In experiments on undoped CaMoO4 (tetragonal scheelite, I41/a), the band gap is 3.79 eV (powder, UV-vis diffuse reflectance). According to hybrid DFT (HSE06), Mg replacing Ca (Mg_Ca) in scheelite-type calcium molybdate (1-in-8 replacement) has a calculated widest gap near the Fermi level of 4.898 eV and a calculated gap between filled and empty levels of 4.898 eV.